Simulation summary

BePbSi2O6 [C2/c, no. 15] by r²SCAN -> volume per atom 12.5 Å3/atom
PdSCl4 [C2/c] by r2SCAN+rVV10 -> volume per atom 38.3 Å3/atom
SrSe2 [I4/mcm, no. 140] by r2SCAN+rVV10 -> volume per atom 27.3 Å3/atom
FeMg15 [P-6m2, no. 187] by r²SCAN -> volume per atom 21.6 Å3/atom
C10H20I2Si2 [P-1] by r2SCAN+rVV10 -> volume per atom 11.6 Å3/atom
Rb4Ac3PuO8 [R-3m] by r2SCAN+U -> volume per atom 20.7 Å3/atom
FeCu3BiY2Sr3O12 [Amm2, no. 38] by r2SCAN+U -> volume per atom 13.0 Å3/atom
Co3Al2B2 [Cmmm] by r²SCAN -> volume per atom 9.7 Å3/atom
Ti4CP2N [P-3m1, no. 164] by r²SCAN -> volume per atom 12.4 Å3/atom
Co2Sr2O5 [P1, no. 1] by r2SCAN+U -> volume per atom 13.1 Å3/atom [measured: Co2Sr2O5 (Ima2): volume 13.36 Å³/atom (diffraction)]
Cr13Mo3 [Amm2, no. 38] by r²SCAN -> volume per atom 13.5 Å3/atom
Ca3PtIn5 [P-62m] by r²SCAN -> volume per atom 25.1 Å3/atom
NpCu2Na2Se4 [C2/m, no. 12] by r²SCAN -> volume per atom 22.5 Å3/atom
C3H8Cl5N2NaO2Os [P-1, no. 2] by r2SCAN+rVV10 -> volume per atom 13.2 Å3/atom [measured: volume 13.57 Å³/atom (100 K, diffraction)]
NpInFeO6 [P42nm, no. 102] by r2SCAN+U -> volume per atom 12.5 Å3/atom
MoNbZr [Imma, no. 74] by r²SCAN -> volume per atom 19.2 Å3/atom